tetragonal Zn₄CuO₅ (space group I4̄m2, tetragonal) by DFT-r2SCAN → density 5.715 g/cm³, mean distance to the nearest neighbour 1.968 Å, lattice constant a 3.200 Å, lattice constant c 22.99 Å, mean distance from the Cu site to its 4 nearest neighbours 1.968 Å
tetragonal WTaN₂ (space group P4/mmm, tetragonal) by DFT-PBEsol → formation energy -0.50 eV/atom
argutite (germanium dioxide) by PBEsol+D3(BJ) → volume 9.4 Å³/atom; vs observed: volume 9.23 Å³/atom (diffraction)
L11 CuNi, under 4.5 GPa by DFT-PBE → lowest optical phonon at the zone centre (negative if imaginary) 126.5 cm⁻¹
monoclinic Mn₃LiO₂F₆ (space group P2₁/c, monoclinic) by PBE+U → largest spin moment on one atom 4.000 μB
hexagonal Pd₂Ge (space group P6₃/mmc, hexagonal), under 4.5 GPa by DFT-r2SCAN → volume 14.6 Å³/atom
orthorhombic arsenic trioxide (space group Fdd2, orthorhombic) by DFT-r2SCAN → hole mass (harmonic mean over directions) 1.261 m_e
trigonal Cr₂HfCN₂ (space group P3̄m1, trigonal), under 2 GPa by PET-MAD-S 1.6 (machine-learned potential) → volume 11.2 Å³/atom